Calculated properties

Formula  Space group  System  Theory  Result  expt.
tetragonal Al3Cu2Co  P4/mmm  -  r2SCAN  crystallographic density Dx 5.963 g/cm3; average nearest-neighbor distance 2.507 angstrom; cell parameter a 2.914 angstrom; cell parameter along the c axis 8.757 angstrom; average nearest-neighbor distance at the 10-coordinate Co site 2.543 angstrom  -
rhombohedral Ga4NAs2P  R3m  -  r2SCAN  crystallographic density Dx 5.119 g/cm3; average nearest-neighbor distance 2.244 angstrom; cell parameter a 3.787 angstrom; cell parameter along the c axis 37.11 angstrom; average nearest-neighbor distance at the 4-coordinate P site 2.341 angstrom  -
monoclinic Au2NaRb3As2  Pm  -  HSE06  crystallographic density Dx 5.404 g/cm3; average nearest-neighbor distance 2.937 angstrom; cell parameter a 6.474 angstrom; b lattice parameter 6.288 angstrom; cell parameter along the c axis 6.417 angstrom; conventional unit-cell parameter β 104.5 °  -
β-HgS  F-43m  -0.75% biaxial strain in the (001) plane  r2SCAN  crystallographic density Dx 7.405 g/cm3; average nearest-neighbor distance 2.569 angstrom; min. Hg–1NN distance 2.569 angstrom; maximum first-shell bond length around mercury 2.569 angstrom; relative change in the (001) interplanar spacing 1.169 %  unstrained HgS (β, F-43m): density 7730 kg/m³ (298 K)
RbCaSbBr6  P-31c  -  HSE06  crystallographic density Dx 3.322 g/cm3; average nearest-neighbor distance 2.899 angstrom; cell parameter a 7.432 angstrom; cell parameter along the c axis 15.19 angstrom  -
Sr2AuCuP2  P-6m2  -  r2SCAN  crystallographic density Dx 6.252 g/cm3; average nearest-neighbor distance 2.703 angstrom; cell parameter a 4.235 angstrom; cell parameter along the c axis 8.511 angstrom; average nearest-neighbor distance at the 3-coordinate Au site 2.445 angstrom  -
tetragonal Al8W  I4/mmm  -  PBEsol  crystallographic density Dx 4.694 g/cm3; average nearest-neighbor distance 2.728 angstrom; cell parameter a 8.710 angstrom; cell parameter along the c axis 3.727 angstrom; average nearest-neighbor distance at the 12-coordinate W site 2.759 angstrom  -
tetragonal ZnPd3Lu2Si4  P-4m2  -  PBEsol  crystallographic density Dx 8.644 g/cm3; average nearest-neighbor distance 2.516 angstrom; cell parameter a 3.908 angstrom; cell parameter along the c axis 10.65 angstrom; average nearest-neighbor distance at the 16-coordinate Lu site 3.156 angstrom  -
monoclinic Sc2ZnAg2S5  Cm  -  r2SCAN  crystallographic density Dx 3.805 g/cm3; average nearest-neighbor distance 2.412 angstrom; cell parameter a 20.97 angstrom; b lattice parameter 4.033 angstrom; cell parameter along the c axis 5.698 angstrom; conventional unit-cell parameter β 105.8 °  -
Fe2Si8As3P5  P1  P1 order with 47% unlike pairs  HSE06  crystallographic density Dx 4.011 g/cm3; average nearest-neighbor distance 2.264 angstrom; cell parameter a 6.098 angstrom; b lattice parameter 6.298 angstrom; cell parameter along the c axis 8.608 angstrom  -
tetragonal Zr3Ba4O10  I4/mmm  -  r2SCAN  crystallographic density Dx 6.100 g/cm3; average nearest-neighbor distance 2.264 angstrom; cell parameter a 4.206 angstrom; cell parameter along the c axis 30.26 angstrom; average nearest-neighbor distance at the 6-coordinate Zr site 2.105 angstrom  -
trigonal IrSr6O  P-31m  -  r2SCAN  crystallographic density Dx 3.783 g/cm3; average nearest-neighbor distance 2.706 angstrom; cell parameter a 7.230 angstrom; cell parameter along the c axis 7.116 angstrom; average nearest-neighbor distance at the 2-coordinate Sr site 2.775 angstrom  -
monoclinic Pt7Zr2  C2/m  -  PBEsol  crystallographic density Dx 17.27 g/cm3; average nearest-neighbor distance 2.652 angstrom; cell parameter a 5.090 angstrom; b lattice parameter 8.967 angstrom; cell parameter along the c axis 6.775 angstrom; conventional unit-cell parameter β 105.7 °  -
CdI2-type HfS2  -  -  r²SCAN+D3(BJ)  crystallographic density Dx 6.053 g/cm3; average nearest-neighbor distance 2.534 angstrom; cell parameter a 3.620 angstrom; cell parameter along the c axis 5.864 angstrom; average nearest-neighbor distance at the 3-coordinate S site 2.534 angstrom  density 6.03 g/cm³ (hexagonal, theoretical density), a = 3.63, c = 5.854 Å (1T)
C15 Pt2Ca  Fd-3m  -  r2SCAN  crystallographic density Dx 12.72 g/cm3; average nearest-neighbor distance 2.864 angstrom; cell parameter a 7.660 angstrom; average nearest-neighbor distance at the 6-coordinate Pt site 2.708 angstrom  a = 7.629 Å (powder)
rhombohedral KB2BiO6  R-3  -  HSE06  crystallographic density Dx 4.495 g/cm3; average nearest-neighbor distance 1.584 angstrom; cell parameter a 4.989 angstrom; cell parameter along the c axis 18.80 angstrom; average nearest-neighbor distance at the 6-coordinate Bi site 2.087 angstrom  -